First-principles data

Within PET-OMat-S (machine-learned potential), cadmium fluoride [P42/mnm] is found to have a directionally averaged lattice thermal conductivity κ_L at 300 K of 4.527 W m⁻¹ K⁻¹, a lattice thermal conductivity perpendicular to the c axis at 300 K of 3.974 W m⁻¹ K⁻¹, a lattice thermal conductivity κ_L along c at 300 K of 5.632 W m⁻¹ K⁻¹ and a directionally averaged lattice thermal conductivity at 300 K without isotope scattering of 4.549 W m⁻¹ K⁻¹. In experiments on CdF2 (Fm-3m), the thermal conductivity is 4.4 W/(m K) (300 K, steady-state longitudinal heat flow).
MgZnO2 [P4/mmm] was studied in PET-MAD-S 1.6 (machine-learned potential), where its directionally averaged lattice thermal conductivity κ_L at 300 K equals 17.74 W m⁻¹ K⁻¹, its lattice thermal conductivity perpendicular to the c axis at 300 K equals 19.38 W m⁻¹ K⁻¹, its lattice thermal conductivity κ_L along c at 300 K equals 14.45 W m⁻¹ K⁻¹ and its directionally averaged lattice thermal conductivity at 300 K without isotope scattering equals 18.21 W m⁻¹ K⁻¹.
cubic diamond (carbon) (+1.6% [001] uniaxial strain) was studied in PET-OMat-S (machine-learned potential), where its directionally averaged lattice thermal conductivity κ_L at 300 K equals 2057 W m⁻¹ K⁻¹, its lattice thermal conductivity perpendicular to the c axis at 300 K equals 2043 W m⁻¹ K⁻¹, its lattice thermal conductivity κ_L along c at 300 K equals 2084 W m⁻¹ K⁻¹ and its directionally averaged lattice thermal conductivity at 300 K without isotope scattering equals 2923 W m⁻¹ K⁻¹. When unstrained C (diamond, Fd-3m) is measured, the thermal conductivity is 2000 W/(m K) (type I), the thermal conductivity is 2000 W/(m K) and the thermal conductivity is 2100 W/(m K) (typical value).
A-lanthanum oxide (at 10 GPa) was studied in PET-MAD-S 1.6 (machine-learned potential), where its directionally averaged lattice thermal conductivity κ_L at 300 K equals 10.77 W m⁻¹ K⁻¹, its lattice thermal conductivity perpendicular to the c axis at 300 K equals 10.85 W m⁻¹ K⁻¹, its lattice thermal conductivity κ_L along c at 300 K equals 10.63 W m⁻¹ K⁻¹ and its directionally averaged lattice thermal conductivity at 300 K without isotope scattering equals 10.78 W m⁻¹ K⁻¹.
Within PET-OMAD-S (machine-learned potential), antifluorite sodium selenide is found to have a directionally averaged lattice thermal conductivity κ_L at 300 K of 3.370 W m⁻¹ K⁻¹ and a directionally averaged lattice thermal conductivity at 300 K without isotope scattering of 3.399 W m⁻¹ K⁻¹.
zinc-blende aluminum phosphide [F-43m] was studied in PET-OMAD-S+D3(BJ) (machine-learned potential), where its directionally averaged lattice thermal conductivity κ_L at 300 K equals 91.68 W m⁻¹ K⁻¹ and its directionally averaged lattice thermal conductivity at 300 K without isotope scattering equals 91.68 W m⁻¹ K⁻¹. In experiments on AlP (F-43m), the thermal conductivity is 92 W/(m K) (sphalerite, 300 K).
calcite-type magnesium carbonate was studied in PET-MAD-S 1.6 (machine-learned potential), where its directionally averaged lattice thermal conductivity κ_L at 300 K equals 16.40 W m⁻¹ K⁻¹, its lattice thermal conductivity perpendicular to the c axis at 300 K equals 16.10 W m⁻¹ K⁻¹, its lattice thermal conductivity κ_L along c at 300 K equals 17.00 W m⁻¹ K⁻¹ and its directionally averaged lattice thermal conductivity at 300 K without isotope scattering equals 16.81 W m⁻¹ K⁻¹. When it is measured, the thermal conductivity is 7.95 W/(m K) (polycrystal, 99% dense, 308 K, measured on a machined disk), the thermal conductivity is 5.83 W/(m K) (magnesite, polycrystal, 298 K, average over crystal orientations) and the thermal conductivity is 5.83 W/(m K) (magnesite, polycrystal, 298 K).
Within PET-OMAD-S (machine-learned potential), dolomite-type SrB2SnO6 is found to have a directionally averaged lattice thermal conductivity κ_L at 300 K of 6.252 W m⁻¹ K⁻¹, a lattice thermal conductivity perpendicular to the c axis at 300 K of 6.909 W m⁻¹ K⁻¹, a lattice thermal conductivity κ_L along c at 300 K of 4.939 W m⁻¹ K⁻¹ and a directionally averaged lattice thermal conductivity at 300 K without isotope scattering of 6.326 W m⁻¹ K⁻¹.
Al2AsP [P-4m2] (3 + 3 superlattice) was studied in PET-OMAD-S (machine-learned potential), where its directionally averaged lattice thermal conductivity κ_L at 300 K equals 33.73 W m⁻¹ K⁻¹, its lattice thermal conductivity perpendicular to the c axis at 300 K equals 39.06 W m⁻¹ K⁻¹, its lattice thermal conductivity κ_L along c at 300 K equals 23.06 W m⁻¹ K⁻¹ and its directionally averaged lattice thermal conductivity at 300 K without isotope scattering equals 33.73 W m⁻¹ K⁻¹.
GaAl2P3 [I-4m2] (-0.8% [001] uniaxial strain) was studied in PET-OMat-S (machine-learned potential), where its directionally averaged lattice thermal conductivity κ_L at 300 K equals 40.99 W m⁻¹ K⁻¹, its lattice thermal conductivity perpendicular to the c axis at 300 K equals 46.49 W m⁻¹ K⁻¹ and its directionally averaged lattice thermal conductivity at 300 K without isotope scattering equals 41.87 W m⁻¹ K⁻¹.
Within PET-OMat-S (machine-learned potential), NaInO2 [R-3m] is found to have a directionally averaged lattice thermal conductivity κ_L at 300 K of 8.190 W m⁻¹ K⁻¹, a lattice thermal conductivity perpendicular to the c axis at 300 K of 10.49 W m⁻¹ K⁻¹, a lattice thermal conductivity κ_L along c at 300 K of 3.579 W m⁻¹ K⁻¹ and a directionally averaged lattice thermal conductivity at 300 K without isotope scattering of 8.197 W m⁻¹ K⁻¹.
Within PET-OMAD-S (machine-learned potential), Sr2HgN2 [I4/mmm] is found to have a directionally averaged lattice thermal conductivity κ_L at 300 K of 5.472 W m⁻¹ K⁻¹, a lattice thermal conductivity perpendicular to the c axis at 300 K of 4.819 W m⁻¹ K⁻¹, a lattice thermal conductivity κ_L along c at 300 K of 6.779 W m⁻¹ K⁻¹ and a directionally averaged lattice thermal conductivity at 300 K without isotope scattering of 5.510 W m⁻¹ K⁻¹.
Within PET-OMat-S+D3(BJ) (machine-learned potential), Cu2InScO4 [R-3m] (remark: doubtful) is found to have a directionally averaged lattice thermal conductivity κ_L at 300 K of 15.73 W m⁻¹ K⁻¹, a lattice thermal conductivity perpendicular to the c axis at 300 K of 14.57 W m⁻¹ K⁻¹, a lattice thermal conductivity κ_L along c at 300 K of 18.04 W m⁻¹ K⁻¹ and a directionally averaged lattice thermal conductivity at 300 K without isotope scattering of 16.17 W m⁻¹ K⁻¹.
CaBe2N2 [I4/mcm] was studied in PET-OMAD-S (machine-learned potential), where its directionally averaged lattice thermal conductivity κ_L at 300 K equals 13.37 W m⁻¹ K⁻¹, its lattice thermal conductivity perpendicular to the c axis at 300 K equals 17.18 W m⁻¹ K⁻¹, its lattice thermal conductivity κ_L along c at 300 K equals 5.741 W m⁻¹ K⁻¹ and its directionally averaged lattice thermal conductivity at 300 K without isotope scattering equals 13.58 W m⁻¹ K⁻¹.
SrCd2P2 [P-3m1] was studied in PET-OMat-S (machine-learned potential), where its directionally averaged lattice thermal conductivity κ_L at 300 K equals 3.184 W m⁻¹ K⁻¹, its lattice thermal conductivity perpendicular to the c axis at 300 K equals 3.422 W m⁻¹ K⁻¹, its lattice thermal conductivity κ_L along c at 300 K equals 2.708 W m⁻¹ K⁻¹ and its directionally averaged lattice thermal conductivity at 300 K without isotope scattering equals 3.245 W m⁻¹ K⁻¹.
Within PET-OMat-S (machine-learned potential), Ga3P2Sb [Imm2] is found to have a directionally averaged lattice thermal conductivity κ_L at 300 K of 24.61 W m⁻¹ K⁻¹ and a directionally averaged lattice thermal conductivity at 300 K without isotope scattering of 25.61 W m⁻¹ K⁻¹.
Within PET-OMAD-S (machine-learned potential), wurtzite BeO [P63mc] is found to have a directionally averaged lattice thermal conductivity κ_L at 300 K of 346.6 W m⁻¹ K⁻¹, a lattice thermal conductivity perpendicular to the c axis at 300 K of 347.9 W m⁻¹ K⁻¹, a lattice thermal conductivity κ_L along c at 300 K of 344.0 W m⁻¹ K⁻¹ and a directionally averaged lattice thermal conductivity at 300 K without isotope scattering of 353.6 W m⁻¹ K⁻¹. As measured, it has a thermal conductivity of 370 W/(m K) (300 K), a thermal conductivity of 370 W/(m K) (bromellite, in the basal plane) and a thermal conductivity of 240 W/(m K) (99.5% pure ceramic).
Within PET-OMAD-S (machine-learned potential), calcite-type cadmium carbonate (at 3 GPa) is found to have a directionally averaged lattice thermal conductivity κ_L at 300 K of 3.969 W m⁻¹ K⁻¹, a lattice thermal conductivity perpendicular to the c axis at 300 K of 3.906 W m⁻¹ K⁻¹, a lattice thermal conductivity κ_L along c at 300 K of 4.095 W m⁻¹ K⁻¹ and a directionally averaged lattice thermal conductivity at 300 K without isotope scattering of 3.999 W m⁻¹ K⁻¹.
Within PET-MAD-S 1.6 (machine-learned potential), lithium oxide [Fm-3m] (at 9 GPa) is found to have a directionally averaged lattice thermal conductivity κ_L at 300 K of 50.02 W m⁻¹ K⁻¹ and a directionally averaged lattice thermal conductivity at 300 K without isotope scattering of 54.13 W m⁻¹ K⁻¹.
Within DFT (PBEsol), HfZrSi2O8 [I-4m2] is found to have a directionally averaged lattice thermal conductivity κ_L at 300 K of 16.54 W m⁻¹ K⁻¹, a lattice thermal conductivity perpendicular to the c axis at 300 K of 16.06 W m⁻¹ K⁻¹, a lattice thermal conductivity κ_L along c at 300 K of 17.50 W m⁻¹ K⁻¹ and a directionally averaged lattice thermal conductivity at 300 K without isotope scattering of 16.68 W m⁻¹ K⁻¹.
ZB gallium arsenide (strained +2.25% in shear between [110] and [001]) was studied in PET-OMat-S+D3(BJ) (machine-learned potential), where its directionally averaged lattice thermal conductivity κ_L at 300 K equals 35.38 W m⁻¹ K⁻¹ and its directionally averaged lattice thermal conductivity at 300 K without isotope scattering equals 36.10 W m⁻¹ K⁻¹. Experiment gives unstrained GaAs (F-43m) a thermal conductivity of 0.46 W/(cm K) (300 K).
8H-silicon carbide (initial structure: P63mc, variant 1) was studied in PET-OMat-S (machine-learned potential) (remark: doubtful: the k-mesh, or the interpolation on it, may be too coarse), where its directionally averaged lattice thermal conductivity κ_L at 300 K equals 308.6 W m⁻¹ K⁻¹, its lattice thermal conductivity κ_L along c at 300 K equals 220.2 W m⁻¹ K⁻¹ and its directionally averaged lattice thermal conductivity at 300 K without isotope scattering equals 347.3 W m⁻¹ K⁻¹. In the lab, SiC (4H, P63mc) shows a thermal conductivity of 345 W/(m K) (single crystal, along c, 300 K, semi-insulating). In the lab, SiC (hexagonal (4H/6H)) shows a thermal conductivity of 500 W/(m K).
CdZn2SeTe2 [I-4m2] was studied in PET-OMat-S+D3(BJ) (machine-learned potential) (remark: doubtful), where its directionally averaged lattice thermal conductivity κ_L at 300 K equals 4.280 W m⁻¹ K⁻¹, its lattice thermal conductivity perpendicular to the c axis at 300 K equals 4.904 W m⁻¹ K⁻¹ and its directionally averaged lattice thermal conductivity at 300 K without isotope scattering equals 4.369 W m⁻¹ K⁻¹.
Within PET-MAD-S 1.6 (machine-learned potential), BaMg2Sb2 [P-3m1] is found to have a directionally averaged lattice thermal conductivity κ_L at 300 K of 5.775 W m⁻¹ K⁻¹, a lattice thermal conductivity perpendicular to the c axis at 300 K of 5.814 W m⁻¹ K⁻¹, a lattice thermal conductivity κ_L along c at 300 K of 5.699 W m⁻¹ K⁻¹ and a directionally averaged lattice thermal conductivity at 300 K without isotope scattering of 5.864 W m⁻¹ K⁻¹.